DFT results

| compound | symmetry | system | method | remark | result | lab value |
|---|---|---|---|---|---|---|
| MgCdSe2 | P-4m2 | - | DD-RSH-CAM with spin-orbit coupling | - | calculated E$_g$^dir − E$_g$ (DD-RSH-CAM) 0.00 eV | - |
| NaDyCl4 | P-1 | - | r²SCAN+rVV10 | 4f moments left out | magnetic moment 0.00 μ_B/atom | - |
| Ca$_2$Ge$_3$Pt | P6/mmm, no. 191 | spin-orbit: if heavy | Ziman's formula (on r²SCAN's electron-phonon coupling, with PBEsol's spin-orbit correction) | - | relative increase in electron-phonon resistivity with temperature at 300 K in r²SCAN (spin-orbit correction included, if any) 0.355 % per K | - |
| GaO$_4$TlZn | R3m, no. 160 | - | r²SCAN | - | mean atomic volume 12.2 Å^3/atom | - |
| RuV$_8$ | I4/mmm, no. 139 | - | r²SCAN | - | mean atomic volume 13.2 Å^3/atom | - |
| KInCr2O8 | R-3 | - | HSE | - | calculated E$_{gap}$ 4.06 eV | - |
| CuInSeS | Cc | - | r²SCAN | - | mean atomic volume 22.8 Å^3/atom | - |
| CaCu$_5$ | P6/mmm, no. 191 | - | r²SCAN | - | elastic shear modulus 45 GPa; Young's modulus 117 GPa | - |
| Se$_3$TaTl | Pnma, no. 62 | - | r²SCAN+rVV10 | - | elastic shear modulus 17 GPa; Young's modulus 44 GPa | - |
| MoO$_6$Sc$_2$ | P321, no. 150 | - | r²SCAN+rVV10 | - | magnetic moment 0.00 μ_B/atom | - |
| Co | P4132 | - | r²SCAN | - | maximum local magnetic moment 1.97 μ_B; μ$_{0M}$ 1.94 T; magnitude of the spin polarization at the Fermi level 68 %; energy of the lowest non-ferromagnetic order relative to the ferromagnetic state 269 meV per magnetic atom | Co (P63/mmc): ordered moment 1.71 μB (powder, for Co), saturation magnetisation 1.817 T (low-temperature limit) |
| AgGaSe$_3$Zn | Cm, no. 8 | - | AMSET without the carriers' screening of phonons (r²SCAN's bands fitted to HSE06's, with spin-orbit coupling) | - | n-type carrier mobility at 600 K computed with AMSET 210 cm2/V·s; AMSET power factor at 600 K and optimal electron doping 5.2 μW/(cm K²); Seebeck coefficient calculated with AMSET at 600 K and an electron concentration of 10¹⁹ cm⁻³ -150 μV/K; ZT at optimal n-type doping (T = 600 K, assumed κ$_L$) 0.26; second-best-axis μ$_n$ at 600 K computed with AMSET 199 cm2/V·s; electron POP scattering rate at 600 K (undoped crystal) 54.9 per ps | - |
| HfTaB4 | P6/mmm | - | r²SCAN | - | ΔH$_f$ -0.89 eV atom⁻¹ | - |
| O$_3$PbV | P4mm, no. 99 | - | r²SCAN+U | without scattering by spins | κ$_{ph}$,a (300 K, r2SCAN+U BTE) 13.13 W/m·K; lattice thermal conductivity along the b axis at 300 K (BTE, r2SCAN+U) 13.13 W/m·K; lattice thermal conductivity along the c axis at 300 K (BTE, r2SCAN+U) 7.83 W/m·K; r2SCAN+U Boltzmann-transport lattice thermal conductivity κ$_l$ along the highest-κ direction at 300 K 13.13 W/m·K; orientation-averaged κ$_{ph}$ at 300 K with all elements monoisotopic (Boltzmann transport, r2SCAN with a Hubbard U correction) 11.40 W/m·K | - |
| Sr4Cu2O7 | Cmmm | - | r²SCAN+rVV10 | - | bulk modulus 60 GPa | - |
| TiS | P-6m2 | - | HSE06, intrinsic part, bands filled at 300 K | - | spin Hall conductivity σ$_{SH}$ from the HSE06 hybrid functional -118 ħ/e S/cm; HSE06 spin Hall conductivity with spin polarization parallel to the spin current 189 ħ/e S/cm | - |
| Hf2Co | I4/mcm | (110) surface | r²SCAN | - | work function 3.67 eV | - |
| Ni15PtGe4 | P4/mmm | - | r²SCAN | - | elastic shear modulus 87 GPa; Young's modulus 230 GPa | - |
| chalcopyrite lithium indium telluride | I$\bar{4}$2d, no. 122 | carriers: electrons | a model fitted to full electron-phonon transport (PBEsol, on bands fitted to HSE06's, with spin-orbit coupling) | - | optimal orientation-averaged n-type S²σ from a model fitted to full e-ph matrix elements 5.9 μW/(cm K²) | - |
| F$_8$Li$_2$Ni$_3$ | P4$_3$32, no. 212 | - | r²SCAN+U | - | elastic shear modulus 24 GPa; Young's modulus 62 GPa | - |
| ScMn2Pd9 | P4/mmm | - | r²SCAN, with independent particles | - | extinction coefficient κ of the film at a wavelength of 365 nm 2.75; real part of the film's complex refractive index at 365 nm 2.24 | - |
| yttrium pyrogermanate | P4$_3$2$_1$2, no. 96 | - | r²SCAN, of the electrons alone, at long wavelengths | - | double refraction 0.013; n 1.868 | refractive index 1.84 |
| silver gallium oxide | Pna2$_1$, no. 33 | - | r²SCAN | - | ΔH$_f$ -1.33 eV atom⁻¹ | - |
| Ba5Ta4O15 | P-3m1 | - | r²SCAN | - | LTC in the direction of easiest heat flow at 300 K from the phonon Boltzmann equation at the r2SCAN level 3.87 W/m·K | - |